With r2SCAN meta-GGA, we obtain for CoIrRuTa [Pmmm] (remark: doubtful: it includes the strain energy of another functional's geometry) a formation energy of -0.4 eV/atom.
With GGA-PBE, we obtain for Lu2Sc6CN [Fm-3m] a lowest optical phonon at the zone centre (negative if imaginary) of 59.39 cm⁻¹.
With HSE06 hybrid DFT, we obtain for TaInO4 [Cmmm] a theoretical band gap of 4.0 eV.
With PET-OMat-S (machine-learned potential), we obtain for Au2AgN [P4/mmm] ((001)-plane biaxial strain: -1%) a volume of 20 Å³/atom.
With r2SCAN meta-GGA, we obtain for TaReS2Se2 [P-6m2] a density of states within about 0.2 eV of the Fermi level of 0.679 states/eV per atom.
With DFT-LDA, we obtain for PbGeBiAs [R3m] ((10-10)-plane biaxial strain: +0.75%) a density of states within about 0.2 eV of the Fermi level of 0.333 states/eV per atom, a mean Fermi velocity of 10.37 10⁵ m/s, an energy relative to the unstrained cell of 1.017 meV/atom and a mean in-plane stress, positive in tension of 0.776 GPa.
As measured, unstrained V3B4 (Immm) has a volume of 8.52 Å³/atom (diffraction). With GGA-PBEsol, we obtain for V3B4 [Immm] (-0.8% biaxial strain in the (001) plane) a volume of 8 Å³/atom.
Calculations on BaSrHfSnO6 [Pmmm] (+1.6% uniaxial strain along [010]) with GGA-PBEsol (remark: doubtful) yield a hole mass (harmonic mean over directions) of 1.148 m_e.
Calculations on WNbO5 [Amm2] with vdW-DF-cx (remark: doubtful: it includes the strain energy of another functional's geometry) yield a formation energy of -2.3 eV/atom.
Calculations on TaTiBa2O6 [P4/mmm] with r2SCAN meta-GGA yield a density of states within about 0.2 eV of the Fermi level of 0.240 states/eV per atom.
With PET-MAD-S 1.6 (machine-learned potential), we obtain for NbTi4N5 [R-3m] (ε = +1.5% along [11-20], all other strain components zero) an energy relative to the unstrained cell of 2.763 meV/atom and a uniaxial stress, positive in tension of 6.043 GPa.
Calculations on AlFeBi2O6 [R3] (+4.5% [1-100]/[0001] shear strain) with HSE06 hybrid DFT (remark: doubtful: the step to a band edge, which was taken from another method's bands, may not hold here) yield a theoretical band gap of 3.2 eV.
With PBE+D3(BJ), we obtain for Ti4SSe5Te2 [Pm] a density of 5.510 g/cm³, a mean distance to the nearest neighbour of 2.554 Å, a lattice constant a of 6.024 Å, a lattice constant b of 3.486 Å, a lattice constant c of 12.54 Å and a β of the conventional cell of 90.02 °.
With PBE+D3(BJ), we obtain for Janus SnSSe [P3m1] a formation energy of -0.4 eV/atom.
As measured, unstrained SrSb2O6 (P-31m) has a band gap of 5.0 eV (powder, optical). With PBE0@PBE, we obtain for PbSb2O6-type SrSb2O6 [P-31m] (-2.4% biaxial strain in the (0001) plane) a theoretical band gap of 5.7 eV.
Experiment gives unstrained IrV (P4/mmm) a volume of 14.00 Å³/atom (diffraction). With GGA-PBE, we obtain for L10 IrV [P4/mmm] ((001)-plane biaxial strain: +0.75%) a volume of 14 Å³/atom.
Experiment gives CaTe (Fm-3m) a formation enthalpy of -63 kcal/mol. Calculations on rock-salt CaTe [Fm-3m] with DFT-LDA yield a formation energy of -1.8 eV/atom.
With PBE+D3(BJ), we obtain for PI3 [R-3] a theoretical smallest direct gap of 2.034 eV.
With GGA-PBE, we obtain for SnIn2Ag2 [Cm] (+2% equibiaxial strain in (100), other strain components zero) an energy relative to the unstrained cell of 6.293 meV/atom and a mean in-plane stress, positive in tension of 2.026 GPa.
With GGA-PBEsol, we obtain for ZnMgSSe [P3m1] (under an applied pressure of 6 GPa) a volume of 21 Å³/atom.
With HSE06@PBE, we obtain for bayerite H3AlO3 [P2_1/c] a theoretical smallest direct gap of 7.463 eV.
With TASK, we obtain for TiGeC2 [P6_3mc] ((0001)-plane biaxial strain: +0.8%) a theoretical smallest direct gap of 1.997 eV.
With MACE-MPA-0 (machine-learned potential), we obtain for CoRuSi2 [P2_1] ((001)-plane biaxial strain: -1%) a volume of 12 Å³/atom.
With GGA-PBEsol, we obtain for Co11Rh [Pmm2] ((100)-plane biaxial strain: +4.5%) a theoretical band gap of 0.0 eV.
Experiment gives PbSnO3 (Fd-3m) a band gap of 2.8 eV (powder, UV-vis diffuse reflectance). Calculations on cubic perovskite PbSnO3 [Pm-3m] (started as Pmmm) with GW (G0W0@PBE) yield a theoretical smallest direct gap of 3.774 eV.
With r2SCAN meta-GGA, we obtain for InSbO4 [P3121] a mean electron effective mass of 0.34 m_e.
Calculations on B4AlNSb4 [R3m] with GGA-PBEsol yield an elastic constant C44 of 55.22 GPa, a Poisson's ratio (Hill average) of 0.229, a longitudinal speed of sound in a polycrystal of 5.949 km/s, a transverse speed of sound in a polycrystal of 3.526 km/s and an elastic Debye temperature of 455.0 K.
Calculations on AlGaIn2Sb4 [P-4m2] with GGA-PBE yield a bulk modulus of 41 GPa.
With HSEsol, we obtain for ScAlO3 [R3] (R3 order with 50% unlike pairs) (remark: doubtful: it includes the strain energy of another functional's geometry) an energy relative to the R3c order of 40.23 meV/atom.
With GGA-PBE, we obtain for NaBaZrBiO6 [P42/mmc] a formation energy of -2.2 eV/atom.
Calculations on ordered WS1.25Se0.75 [Pm] (Pm site ordering, fraction of unlike pairs = 45%) with r²SCAN0 yield a theoretical smallest direct gap of 2.630 eV.
Calculations on NiMn [Amm2] (+3% strain applied along the [010] axis) with GGA-PBEsol yield a longest distance from Mn to its first shell of neighbours of 2.583 Å and a mean transverse strain of -0.772 %.